Simulation summary

- B2 TiCo: LAK B0 141 GPa [measured: bulk modulus = 154 GPa]
- ZnSe: RPBE B0 50 GPa [measured: bulk modulus = 64 GPa]
- CeRhAs (No. 62): r²SCAN, Reuss's bound, as under hydrostatic pressure B0 98 GPa [measured: bulk modulus = 70 GPa (250 K, synchrotron powder XRD in a diamond anvil cell to 2.5 GPa)]
- RuO2 (Pa-3): r²SCANh B0 298 GPa [measured: bulk modulus = 399 GPa (cubic Pa-3)]
- ZrSi2 (Cmcm): rev-vdW-DF2 B0 128 GPa
- Ta4AlC3 MAX phase: r²SCAN+D4 B0 254 GPa [measured: bulk modulus = 261 GPa (high-pressure X-ray diffraction)]
- rock-salt TiN (Fm-3m): r²SCAN0 B0 324 GPa [measured: bulk modulus = 318 GPa (rock-salt)]
- inverse spinel MgIn2S4 (No. 74): AM05 B0 70 GPa
- rhombohedral B4C: vdW-DF2 B0 214 GPa [measured: bulk modulus = 247 GPa]
- rock-salt KF: hybrid DFT (HSE06) B0 32 GPa [measured: bulk modulus = 29.3 GPa (NaCl type, mean cation polyhedral modulus, equals crystal's by symmetry)]
- perovskite YTiO3: BLYP B0 172 GPa [measured: bulk modulus = 163 GPa (GdFeO3-type perovskite, isothermal, from high-pressure compression)]
- tetragonal WSi2 (No. 139): B3LYP B0 212 GPa [measured: bulk modulus = 222 GPa]